Simulation summary

ScRhP in P-62m, No. 189 by r2SCAN, for its lowest face → surface energy 1.41 J m-2, WF 3.94 eV
W2CO2 in P63/mmc, No. 194, compare: mixture by PBEsol against the same mixture → PBEsol decomposition energy ΔE_decomp (compound minus competing-phase mixture) -1 meV per atom
chalcopyrite MgSiAs2 in I-42d, No. 122 by HSE06 → theoretical min. direct gap 1.81 eV; vs experimental value: optical gap = 1.83 eV (at an unstated temperature)
fourfold vacancy beside Mg in polar HfO2 at Δμ(O) = −3 eV by VASP (HSE06 single points, Freysoldt) (remark: Fermi level 2 eV below the conduction edge) → ΔE_form 2.58 eV
+1% strained Rh3Ni/Rh(111) surface by RPBE with the computational hydrogen electrode → ORR overpotential 1.28 V
beta-ThAs2(001) slab by r2SCAN → specific surface energy 0.75 J m-2
PaIr3B2 in P6/mmm, No. 191 by LDA → cell volume per atom 13.1 Å3/atom
MoSe2: monolayer MoSe2 with 1 F, 2 Mo, 1 O and 2 H added, structure 701e43 by r2SCAN → energy relative to the starting structure -1.20 eV
PbO2 in P42/nmc by HSE06+D3 → formation energy per atom -0.76 eV per atom; vs experimental value: PbO2 (P42/mnm): formation enthalpy = -276.65 kJ/mol (298 K)
Ta4Nb2Hg2C3 in R-3m, No. 166 by r2SCAN → theoretical E_gap 0.00 eV
charge-neutral OV centre with a single back-site germanium in 3C-SiC by our DFT code (r2SCAN) → photon energy of the ZPL 1.435 eV, Huang–Rhys S factor 2.01, spontaneous emission lifetime 21.1 ns
A-type Sc2O3, spin polarisation off by HSE06+D3 → cell volume per atom 10.7 Å3/atom; vs experimental value: Sc2O3 (Ia-3): volume = 11.96 Å³/atom (diffraction)
HfPd2Zn in I4/mmm by r2SCAN → net magnetization 0.00 μB/atom
wurtzite ZnO(10-10) slab by band alignment in G0W0 (on r2SCAN's bands) → E_vac − E_VBM at the G0W0 level 7.53 eV, electron affinity χ of the lowest-energy surface from G_0W_0 4.63 eV; vs experimental value: ionisation energy = 7.82 eV ((10-10) face), electron affinity = 4.6 eV ((10-10) face)
Hf2InN in P63/mmc by r2SCAN → net magnetization 0.00 μB/atom
CaDyNi4(111) slab in F-43m, No. 216 by RPBE → dissociative adsorption barrier of gas-phase N2 (RPBE) 0.80 eV, RPBE activation energy for N2* dissociation 1.73 eV, ETS for N2 dissociation in RPBE 0.80 eV, adsorption energy of intact N2 (RPBE) -0.93 eV, final-state energy EFS for N2 dissociation (adjacent fragments, RPBE) 0.68 eV